Task: estimate the GGA-PBEsol result for the (0 0 1) tetragonal scheelite BiVO4 surface (space group No. 88) (film thickness 8.7 Å).
Answer: conduction band minimum below the vacuum level 5.27 eV

Q: What does WC give for the neutral H interstitial in gallium aluminum oxide GaAl3O6 (space group No. 6) (30-atom cell, chemical potentials of the pure elements) (remark: doubtful: it includes the strain energy of another functional's geometry)?
A: The formation energy is 2.61 eV.

Task: estimate the PBE+U result for the (0 1 0) surface of scandium copper indium oxide ScCu3In2O6 (space group No. 12) (film thickness 9.8 Å).
Answer: IP 4.49 eV

Task: estimate the GGA-PBEsol result for Al on the Si site in Hf2SnSiO8 (space group No. 119) (substituted fraction x = 1/4).
Answer: lattice parameter a 6.657 angstrom, lattice parameter c 6.458 angstrom, ⟨d⟩ from the doped site to its 4 NNs 1.750 angstrom and atomic volume change ΔΩ/Ω0 0.814 %

Task: estimate the GGA-PBEsol result for the lithium zirconium titanium oxide Li4ZrTiO6 (space group No. 5).
Answer: static dielectric constant ε0 37.7

Task: estimate the GGA-PBE result for the yttrium tantalum oxide YTaO4 (space group No. 4).
Answer: lattice parameter a 5.199 angstrom, b lattice parameter 5.219 angstrom, lattice parameter c 5.427 angstrom, mass per unit volume 7.601 g/cc, mean NN distance 2.042 angstrom and interaxial angle β in the conventional cell 97.88 deg
When YTaO4 (phase not stated) is measured, the density is 7.5 g/cm³ (Nb-activated phosphor).

Task: estimate the GGA-PBEsol result for B on the C site in SiC (space group No. 139) (+2% (001) epitaxial strain, dopant fraction 1/16).
Answer: energy of substitution 0.87 eV

Q: What does PBEsol+D3 give for As on the S site (site 2 of 3) in wurtz-stannite Li2CdSnS4 (substituted fraction x = 1/16)?
A: The total spin magnetic moment of the cell is 1 Bohr magnetons and the maximum spin magnetic moment on a single atom is 0.686 Bohr magnetons.

Task: estimate the PBE+D3(BJ) result for Cs2TeSeO8 (space group No. 119) (remark: doubtful: it includes the strain energy of another functional's geometry).
Answer: enthalpy of mixing ΔH_mix from the I41/amd end members CsSeO4 and CsTeO4 1.101 meV atom⁻¹

Task: estimate the GGA-PBEsol result for the (110) surface of CoNi3B2 (space group Fmm2) (7.2 Å film).
Answer: E_surf 2.81 J m-2

Task: estimate the GGA-PBEsol result for the (10-10) surface of Hf2S (space group P63/mmc) (8.8 Å film).
Answer: work function Φ 3.97 eV

Task: estimate the PET-OMAD-S (machine-learned potential) result for a neutral Cu-on-Zn antisite in NiCu2Zn intermetallic (space group No. 123) (in-plane strain: -1.6% biaxial, plane: (001), cell size: 32 atoms, μi = μi(pure element)).
Answer: formation energy 0.58 eV

Q: What does MACE-MPA-0 (machine-learned potential) give for Ag2Cu2Al (space group R3m) (remark: without LO-TO splitting)?
A: The highest phonon wavenumber at q = 0 (without LO–TO splitting) is 259 cm⁻¹.

Task: estimate the GGA-PBE result for WMoGe2Si2 (space group No. 99).
Answer: lattice parameter a 3.281 angstrom, lattice parameter c 8.087 angstrom, mass per unit volume 9.177 g/cc, mean NN distance 2.645 angstrom and shortest interatomic distance d_min 2.633 angstrom

Q: What does r²SCAN+D3(BJ) give for a (11-20)-oriented film of In2PAs (approx. thickness: 10 Å, orientation: {110} (parent cubic basis), substitution: Sb for outermost In)?
A: The electronic density of states near the Fermi level (within about 0.2 eV) is 0.608 states/eV per atom.

Q: What does PW91 give for the (0 0 1) B20 PtAl surface (space group No. 198) (film thickness 9.8 Å)?
A: The calculated band-gap energy is 0.00 eV.
Experimentally, bulk PtAl (P213) has a band gap of 0 eV (a metal, no gap).

Task: estimate the r²SCAN result for the nickel silicide NiSi (space group No. 59).
Answer: electronic density of states near the Fermi level (within about 0.4 eV) 0.264 states/eV per atom

Q: What does GGA-PBE give for the (0 0 1) surface of PtCu2Al2 intermetallic (space group No. 12) (film thickness 13.4 Å)?
A: The calculated band-gap energy is 0.00 eV.

Q: What does GGA-PBEsol give for the (100) surface of CoCuO4 (space group Cmmm) (12.1 Å film)?
A: The electronic density of states near the Fermi level (within about 0.2 eV) is 0.754 states/eV per atom, the DOS spin polarization near EF is -16.82 % and the maximum spin magnetic moment on a single atom is 0.854 Bohr magnetons.

Q: What does LDA give for the (1 0 0) tetragonal YOF surface (film thickness 5.7 Å)?
A: The conduction band minimum below the vacuum level is 1.61 eV.

Task: estimate the PBE+D3(BJ) result for Sr2CuO2I2 (space group I4/mmm).
Answer: lattice parameter a 4.034 angstrom, lattice parameter c 19.56 angstrom, mass per unit volume 5.474 g/cc, mean NN distance 2.563 angstrom and mean layer spacing 9.778 angstrom
In experiments on Sr2CuO2I2 (I4/mmm), a = 4.03 Å (powder).

Q: What does r²SCAN give for orthorhombic IrSi (remark: doubtful: it includes the strain energy of another functional's geometry)?
A: The enthalpy of formation is -0.73 eV/atom.
Measurements on it find a formation enthalpy of -128 kJ/mol (298 K).

Task: estimate the LDA result for the iridium molybdenum tungsten oxide Ir2MoWO10 (space group No. 8).
Answer: mean atomic volume 12.7 Å³/atom

Task: estimate the r²SCAN+rVV10 result for a neutral S-on-W antisite in WMoS2Se2 (space group No. 156) (supercell of 24 atoms) (remark: doubtful: the moment doesn't fit the electron count, so bands are partly filled on this k-mesh).
Answer: calculated widest gap in the density of states around EF 0.389 eV and calculated HOMO-LUMO gap 0.000 eV
When WMoS2Se2 (alloy, P63/mmc) is measured, the optical gap is 1.74 eV (nanostructure, UV-Vis absorbance).